Compound	Space group	System	Functional	Remark	Result	experiment
MoV3	Cmcm	(110) facet, 14.6 Å thick	r2SCAN+D3(BJ)-ATM	-	density of states within about 0.2 eV of the Fermi level 1.240 states/eV per atom	-
CuAg	P4/nmm	(100) facet, 5.7 Å thick	HSE06	-	work function 4.2 eV	-
SnZnKCs	P21/m	-	HISS	doubtful	computed widest gap near the Fermi level 0.496 eV; computed gap between filled and empty levels 0.496 eV	-
YSc4In3N8	P2/m	Ca substituting for Sc (site 2 of 2), 1 in 12	r2SCAN	-	substitution energy 3.1 eV	-
ZrSi2O6	C2/c	-	r2SCAN+rVV10	doubtful	electron effective mass 4.18 m_e	-
HgS	Pmn21	-	CHGNet 0.3.0 (machine-learned potential)	-	volume 27 Å³/atom	HgS (F-43m): volume 25.05 Å³/atom (diffraction)
RhTa	P2/m	(001) facet, 18.1 Å thick	TM	-	density of states within about 0.2 eV of the Fermi level 0.907 states/eV per atom	-
Sn2In3Ca3	Cmcm	-	PET-OMat-S (machine-learned potential)	-	bulk modulus 36 GPa	-
CuCo4	I4/m	(100) facet, 8.2 Å thick	r2SCAN	-	magnetic moment 1.5 μB/atom	-
Ga2MgTe4	I-4	calcium incorporated on the magnesium sublattice (CaMg), sublattice concentration 1/5	r2SCAN	-	substitution energy -0.9 eV	-
CuNi3	C2/m	(010) facet, 6.2 Å thick	PBEsol	-	surface energy 2.5 J/m2	-
Cr3Pt3Au2	Cmmm	-	HSE06	not the ground state	density of states within about 0.4 eV of the Fermi level 0.377 states/eV per atom; spin polarisation near the Fermi level 54.87 %; largest spin moment on one atom 3.824 μB	-
Ga3Pd2Ca3Ge	P-62m	(10-10) facet, 12.6 Å thick	PET-OMAD-S (machine-learned potential)	-	surface energy 0.9 J/m2	-
Al6Ga4P5Sb5	P1	neutral vacancy on the antimony sublattice (VSb) (site 3 of 5), 40-atom supercell, elemental reference states	r2SCAN	-	formation energy 3.4 eV	-
ordered Ta0.5Nb0.5C	P-6m2	neutral carbon self-interstitial (C_i), simulation box of 32 atoms	r2SCAN+SOC	-	density of states within about 0.4 eV of the Fermi level 0.335 states/eV per atom	-
Ni2ZrHf2Si3	C2/m	silver incorporated on the nickel sublattice (AgNi) (site 1 of 2), sublattice concentration 1/12	HSE06	-	substitution energy 2.0 eV	-
Ga2Mn2Si	P-3m1	(10-10) facet, 10.4 Å thick	HSEsol	-	work function 4.4 eV	-
Ca4N2BrI	R-3m	(11-20) facet, 3.7 Å thick	HSE06	-	computed smallest direct gap 2.039 eV	-
Ni2PtFe4Mn	Cm	(010) facet, 6.8 Å thick	HSE06	doubtful: it includes the strain energy of another functional's geometry	surface energy 1.8 J/m2	-
HfZnN2	P3m1	-	PBEsol	-	formation energy -1.1 eV/atom	-
Zr3Ge2	P4/mbm	niobium incorporated on the zirconium sublattice (NbZr) (4-fold site), sublattice concentration 1/18	HSE06	-	substitution energy 0.3 eV	-
Sr2TiGaO6	Fm-3m	neutral Sr vacancy, 30-atom cell	PBEsol	-	density of states within about 0.4 eV of the Fermi level 0.733 states/eV per atom	-
Ag3Pt5	Cmmm	neutral vacancy on the platinum sublattice (VPt) (site 3 of 3), simulation box of 32 atoms	BEEF-vdW	-	density of states within about 0.4 eV of the Fermi level 0.818 states/eV per atom	-
VNbTa3	C2/m	(010) facet, 9.1 Å thick	r2SCAN	-	computed band gap 0.0 eV	-
Au2LaGe2	P4/nmm	neutral vacancy on the germanium sublattice (VGe) (5-fold site), 30-atom supercell, elemental reference states	SG4	doubtful: it includes the strain energy of another functional's geometry	formation energy 2.3 eV	-
InAlB2P4	Pmm2	neutral In-on-Al antisite, 32-atom cell, from the pure elements	PBEsol	-	formation energy 1.2 eV	-
ordered CuGa0.5Al1.5	P-4m2	-	optB88-vdW	doubtful	density of states within about 0.4 eV of the Fermi level 0.316 states/eV per atom	-
PtMo2Ti3	P4/mmm	neutral vacancy on the titanium sublattice (VTi) (next to 4 Mo, 4 Pt and 6 Ti), 24-atom supercell, elemental reference states	HSE06	doubtful: it includes the strain energy of another functional's geometry	formation energy 3.8 eV	-
α-Y2NCl3	-	neutral vacancy on the chlorine sublattice (VCl) (8-fold site), 24-atom supercell, elemental reference states	LDA	doubtful: it includes the strain energy of another functional's geometry	formation energy 4.7 eV	-
AuSb2S2	P-1	-	LDA	-	density of states within about 0.4 eV of the Fermi level 0.248 states/eV per atom	-
InBa3S4Cl	I4/mcm	neutral vacancy on the indium sublattice (VIn), simulation box of 36 atoms	r2SCAN	-	net spin moment of the cell 1 μB; largest spin moment on one atom 0.428 μB	-
TlSbSe2	P1	sulfur incorporated on the selenium sublattice (SSe) (site 2 of 4), sublattice concentration 1/24	LDA	doubtful: it includes the strain energy of another functional's geometry	substitution energy -0.1 eV	-